| Compound | Symmetry | System | Functional | Mean atomic volume [Å³/atom] | measured |
|---|---|---|---|---|---|
| platinum monosilicide | Pnma, no. 62 | at 12 GPa | PBE | 14.5 | PtSi (Pnma) at ambient pressure: volume 14.95 Å³/atom (diffraction) |